Simulation summary

At the DFT (PBEsol) level, TcO2 (P21/c) shows an average volume per atom of 10.4 A^3/atom.
In experiments on unstrained NiAs (P63/mmc), the volume is 14.07 Å³/atom (diffraction). According to DFT (PBE), nickeline (NiAs) (P63/mmc) (-1.6% biaxial strain in the (0001) plane) has an average volume per atom of 14.3 A^3/atom.
According to PET-OMat-S (machine-learned potential), TiTaSiGe (Pmm2) has an average volume per atom of 16.2 A^3/atom.
At the DFT (PBE) level, Ti3V2Ge3 (P63/mcm) ([0001] axis strained uniaxially by -1.6%) shows an average volume per atom of 15.1 A^3/atom.
Experimentally, MoP (P-6m2) has a volume of 14.35 Å³/atom (diffraction). According to r2SCAN meta-GGA, MoP (P-6m2) has an average volume per atom of 14.4 A^3/atom.
In the lab, NiO (Fm-3m) shows a volume of 9.11 Å³/atom (diffraction). At the DFT (PBEsol) level, NiO (P42/mmc) shows an average volume per atom of 9.6 A^3/atom.
At the r2SCAN+rVV10 level, Pb2SiN2Cl2 (C2/m) (under 2 GPa pressure) shows an average volume per atom of 19.3 A^3/atom.
At the DFT-LDA level, CdI2-type ZrTe2 shows an average volume per atom of 27.4 A^3/atom.